Task: estimate the GGA-PBE result for Hg2STe (P3m1, #156) (uniaxial [0001] strain of -1%).
Answer: volume per atom 32.1 Å3/atom

Task: estimate the GGA-PBEsol result for NbTaTiC3 (P-3m1, #164) (0% unlike-species pairs, P-3m1 ordering).
Answer: volume per atom 10.7 Å3/atom

Task: estimate the GGA-PBEsol result for SiGe5N8 (R-3m, #166).
Answer: volume per atom 9.7 Å3/atom

Task: estimate the PET-OMAD-S+D3(BJ) (machine-learned potential) result for InGaTe2 (P-6m2).
Answer: volume per atom 30.3 Å3/atom

Q: What does PET-MAD-S 1.6 (machine-learned potential) give for FeB-type TiSi (Pnma, #62) (+1.6% equibiaxial strain in (010))?
A: The volume per atom is 15.1 Å3/atom.

In experiments on Sn (Fd-3m), the volume is 34.19 Å³/atom (diffraction).
Q: What does GGA-PBEsol give for α-Sn?
A: The volume per atom is 35.0 Å3/atom.

In experiments on MoSO6 (C2/c) at ambient pressure, the volume is 14.02 Å³/atom (diffraction).
Task: estimate the rev-vdW-DF2 result for MoSO6 (Pmn2_1, #31) (1.5 GPa).
Answer: volume per atom 12.9 Å3/atom

Task: estimate the PET-OMat-S (machine-learned potential) result for Ga2YLaO6 (P4/mmm, #123) (6 GPa).
Answer: volume per atom 11.3 Å3/atom

Experimentally, Cr2O3 (R-3c) at ambient pressure has a volume of 9.62 Å³/atom (diffraction).
Q: What does PET-OMat-S (machine-learned potential) give for Cr2O3 (R-3c) (at 10 GPa)?
A: The volume per atom is 9.8 Å3/atom.

Q: What does r²SCAN give for Ni2PdSn (Fm-3m)?
A: The volume per atom is 13.8 Å3/atom.

Q: What does GGA-PBEsol give for PbIn4Te3 (I4/mcm, #140)?
A: The volume per atom is 29.3 Å3/atom.

Task: estimate the LDA result for NiCoW2 (Fm-3m, #225) (6 GPa).
Answer: volume per atom 12.5 Å3/atom

Q: What does revPBE give for NiCo2RuSi8 (C2/m, #12) (+0.5% equibiaxial strain in (010))?
A: The volume per atom is 13.8 Å3/atom.

Q: What does MACE-MPA-0 (machine-learned potential) give for B20 RuSi (+1.5% equibiaxial strain in (110))?
A: The volume per atom is 13.5 Å3/atom.

Experimentally, unstrained FeSb2S4 (Pnma) has a volume of 21.77 Å³/atom (diffraction).
Task: estimate the PET-OMAD-S (machine-learned potential) result for berthierite (FeSb2S4) (Pnma) (-1.2% biaxial strain in the (001) plane).
Answer: volume per atom 18.8 Å3/atom

Q: What does PBE+D3(BJ) give for MoWS2Te2 (P-6m2, #187) (uniaxial [0001] strain of +0.5%)?
A: The volume per atom is 20.5 Å3/atom.